According to DFT-PBE, In2Ir5MnB2 in P4/mbm has a lattice constant a of 9.674 Å and a lattice constant c of 2.976 Å. According to EAM (force field), L12 FeNi3 (+2.4% biaxial (110) strain at constant perpendicular cell length) has an energy relative to the unstrained cell of 22.40 meV/atom and a mean in-plane stress, positive in tension of 12.60 GPa. At the PET-OMat-S+D3(BJ) (machine-learned potential) level, ordered W0.5Mo0.5S2 in P-6m2 (-2% isotropic strain within the (0001) plane) shows a volume of 17.0 Å³ per atom. In experiments on unstrained Ga3Ni5 (Cmmm), the volume is 11.92 Å³/atom (diffraction). At the DFT-PBEsol level, Ga3Ni5 in Cmmm (uniaxial [001] strain of +1%) shows a volume of 11.5 Å³ per atom. At the mBJ level, Mg2RbBO3F2 in R32 shows a calculated smallest direct gap of 8.633 eV. At the DFT-PBEsol level, Zn7S4Se3 in R3m (+1.6% biaxial (0001) strain at constant perpendicular cell length) shows a mean electron mass of 0.13 electron masses. At the DFT-PBE level, CoNiSi4 in R-3m (-1.6% biaxial strain in the (0001) plane) shows a volume of 12.9 Å³ per atom. Experimentally, ZnO (adamantine, P63mc) at ambient pressure has a band gap of 3.3 eV (300 K). At the GW (G0W0@LDA) level, wurtzite ZnO in P63mc (at 20 GPa) shows a calculated smallest direct gap of 2.624 eV. According to DFT-PBE, Pb2Ag2ZrCa in P-62m (remark: without LO-TO splitting) has a top optical phonon of 203 cm⁻¹. Measurements on unstrained WSe2 (P63/mmc) find a highest zone-centre phonon of 310 cm⁻¹ (resonant Raman scattering). At the GFN1-xTB (tight binding) level, 2H-WSe2 (+2% isotropic strain within the (0001) plane) (remark: without LO-TO splitting) shows a top optical phonon of 303 cm⁻¹. At the DFT (LDA) level, TaVCSi in R3m (uniaxial [0001] strain of +2%) shows a calculated band gap of 0.00 eV. At the HSE06@PBE level, AlGa3AsP2Sb in Aem2 shows a calculated band gap of 1.15 eV. According to AM05, SrPbF4 in P4/nmm has a calculated band gap of 4.17 eV. According to DFT-PBE, Cd2CuGeO4 in Cm (on the lattice of Mg2CuGeO4) (remark: doubtful: a control may not isolate what it is meant to, or may not be quite as described) has a density of states within about 0.2 eV of the Fermi level of 0.095 states/eV per atom. According to DFT-PBE, GaSc3Cu2O8 in R-3m (+1.5% isotropic strain within the (11-20) plane) (remark: doubtful) has a density of states within about 0.4 eV of the Fermi level of 0.499 states/eV per atom and a spin polarisation near the Fermi level of -77.94 %. At the DFT-PBE level, NbRuSr2O6 in I4/m shows a density of states within about 0.2 eV of the Fermi level of 0.352 states/eV per atom, a spin polarisation near the Fermi level of -62.53 % and a largest spin moment on one atom of 0.629 μB. According to DFT (LDA), β-quartz SiO2 (+1% isotropic strain within the (10-10) plane) has an energy relative to the unstrained cell of 1.570 meV/atom and a mean in-plane stress, positive in tension of 1.881 GPa. According to DFT-PBE, NbSiC2 in P6_3mc (P3m1-type order, 50% pairs of dissimilar atoms) has a density of states within about 0.4 eV of the Fermi level of 0.407 states/eV per atom. Measurements on unstrained PbI2 (P-3m1) find a static permittivity of 20.8 (at 0.5 to 1 MHz). At the PBE+D3(BJ) level, 2H-PbI2 in P-3m1 (-2.25% isotropic strain within the (0001) plane) shows a static permittivity of 15.2. At the DFT-PBEsol level, Al4NiCo2Ir in Pmmm (-1.5% isotropic strain within the (001) plane) shows a density of states within about 0.2 eV of the Fermi level of 0.474 states/eV per atom, a spin polarisation near the Fermi level of 6.53 %, a largest spin moment on one atom of 0.159 μB, an energy relative to the unstrained cell of 3.413 meV/atom and a mean in-plane stress, positive in tension of -2.530 GPa. According to DFT-r2SCAN, a sheet of AsSbSe2Te (remark: doubtful) has an electron affinity of 4.81 eV. At the DFT-PBE level, MnTiSr2O6 in P4/mmm (-0.8% isotropic strain within the (001) plane) (remark: not the ground state; doubtful) shows a density of states within about 0.2 eV of the Fermi level of 0.078 states/eV per atom and a spin polarisation near the Fermi level of 65.23 %. According to DFT (LDA), Bi2InTl in P4/mmm has a density of states within about 0.2 eV of the Fermi level of 0.502 states/eV per atom and a mean Fermi velocity of 9.328 10⁵ m/s. At the DFT-r2SCAN level, ordered Zr0.5Hf0.5O2 in P-4m2 shows a volume of 11.2 Å³ per atom. According to PBE+D3, Si3CO8 in C2 has a calculated smallest direct gap of 6.044 eV. At the DFT-PBEsol level, SnAl2BaO6 in P4/mmm (at a pressure of 4 GPa) shows a lattice constant a of 3.771 Å, a lattice constant c of 7.335 Å, a density of 6.463 g/cm³, a mean distance to the nearest neighbour of 1.996 Å, a shortest distance from Sn to its first shell of neighbours of 2.479 Å and a longest distance from Sn to its first shell of neighbours of 2.667 Å. At the DFT-PBEsol level, hcp Ru in P63/mmc (-1% biaxial strain in the (0001) plane) (remark: without LO-TO splitting) shows a top optical phonon of 264 cm⁻¹. According to MACE-MPA-0 (machine-learned potential), PbTiO2S in P4/mmm has a bulk modulus of 110 GPa. At the HSE06@PBE level, LiAgH2 in R-3m shows a calculated smallest direct gap of 1.552 eV. At the DFT-PBEsol level, LiHNb2O6 in R3 (remark: doubtful: it includes the strain energy of another functional's geometry) shows an energy of formation of -2.23 eV per atom. At the SevenNet-0 (machine-learned potential) level, beta-pyrochlore Os2CsO6 (uniaxial [001] strain of +3%) shows a volume of 15.3 Å³ per atom. As measured, TaSe2 (P63/mmc) has a volume of 21.58 Å³/atom (diffraction). At the r2SCAN+rVV10 level, TaSe2 in P6_3/mmc shows a volume of 22.5 Å³ per atom.